## Co$_{2}$N [P$\bar{3}$1m]
GGA-PBEsol results
lattice parameter along the a axis: 4.627 Å
lattice parameter c: 4.234 Å
ρ: 8.367 g cm⁻³
average nearest-neighbor distance: 1.870 Å
shortest nearest-neighbor distance: 1.869 Å
expt.: Co2N (Pnnm): density 7.66 g/cm³ (X-ray density)

## GaPd$_{7}$As$_{2}$Te$_{2}$ [I4/mmm], I substituting for Te (I$_{Te}$), 1 in 4
r²SCAN results
lattice parameter along the a axis: 3.944 Å
average bond length at the dopant site (5 nearest neighbors): 2.798 Å
change in average atomic volume: 0.622 %

## ordered Mg$_{0.5}$Zn$_{1.5}$Y [P$\bar{3}$m1], Sr substituting for Y (Sr$_{Y}$) (site 3 of 3), 1 in 12
r²SCAN results
lattice parameter along the a axis: 4.898 Å
lattice parameter c: 12.14 Å
average bond length at the dopant site (14 nearest neighbors): 3.297 Å
change in average atomic volume: 1.375 %

## Pd$_{3}$Ge [I4/mcm]
r²SCAN results
lattice parameter along the a axis: 5.445 Å
lattice parameter c: 8.032 Å

## Pd$_{3}$PtSe$_{8}$ [C2/m]
r2SCAN+D3(BJ) results
lattice parameter along the a axis: 9.866 Å
unit-cell edge length b: 7.489 Å
lattice parameter c: 8.151 Å
ρ: 7.938 g cm⁻³
average nearest-neighbor distance: 2.511 Å
conventional unit cell angle β: 127.2 °

## Sc$_{3}$C$_{2}$ [R$\bar{3}$c], Lu substituting for Sc (Lu$_{Sc}$), 1 in 18
r²SCAN results
lattice parameter along the a axis: 5.742 Å
lattice parameter c: 16.16 Å
average bond length at the dopant site (4 nearest neighbors): 2.410 Å
change in average atomic volume: 0.888 %

## AlZnCuBa [R3m]
r²SCAN results
lattice parameter along the a axis: 4.346 Å
lattice parameter c: 17.61 Å

## Al$_{3}$Cu$_{2}$NiScY$_{2}$ [Amm2], Au substituting for Cu (Au$_{Cu}$), 1 in 8
r²SCAN results
lattice parameter along the a axis: 3.689 Å
unit-cell edge length b: 12.43 Å
lattice parameter c: 7.100 Å
average bond length at the dopant site (9 nearest neighbors): 2.862 Å
change in average atomic volume: 0.599 %

## AgNCO [P2$_{1}$/m], W substituting for Ag (W$_{Ag}$), 1 in 8
r2SCAN+D3(BJ) results
lattice parameter along the a axis: 3.252 Å
unit-cell edge length b: 6.148 Å
lattice parameter c: 5.754 Å
average bond length at the dopant site (2 nearest neighbors): 2.090 Å
change in average atomic volume: 1.245 %

## ordered Ta$_{1.5}$Nb$_{0.5}$TiC$_{3}$ [P3m1]
r²SCAN results
lattice parameter along the a axis: 3.131 Å
lattice parameter c: 15.31 Å

## ZnBa, (110) film, about 11 Å thick
GGA-PBEsol results
lattice parameter along the a axis: 3.989 Å
unit-cell edge length b: 5.641 Å
average nearest-neighbor distance: 3.305 Å
z$_{max}$ − z$_{min}$ of the atomic positions: 8.656 Å

## ordered Rb$_{0.5}$Na$_{0.5}$CdBi [P4mm]
r²SCAN results
lattice parameter along the a axis: 4.809 Å
lattice parameter c: 8.917 Å
ρ: 6.050 g cm⁻³
average nearest-neighbor distance: 3.200 Å
average distance from Cd to its 4 nearest neighbors: 3.046 Å

## CoMgAs [Pnma], In substituting for Mg (In$_{Mg}$), 1 in 8
GGA-PBEsol results
lattice parameter along the a axis: 6.444 Å
unit-cell edge length b: 3.996 Å
lattice parameter c: 6.792 Å
average bond length at the dopant site (16 nearest neighbors): 2.993 Å
change in average atomic volume: 1.821 %

## Bi$_{2}$O$_{2}$Te [I4/mmm]
HSE results
lattice parameter along the a axis: 3.968 Å
lattice parameter c: 12.75 Å
expt.: a = 3.98, c = 12.7 Å (tetragonal layered)

## Zr2Ti2Cr3N7 [R3m]
GGA-PBEsol results
lattice parameter along the a axis: 3.044 Å
lattice parameter c: 50.43 Å

## NiBaGe [Pnma], Sb substituting for Ge (Sb$_{Ge}$), 1 in 8
r²SCAN results
lattice parameter along the a axis: 6.036 Å
unit-cell edge length b: 4.197 Å
lattice parameter c: 12.13 Å
average bond length at the dopant site (3 nearest neighbors): 2.496 Å
change in average atomic volume: 1.483 %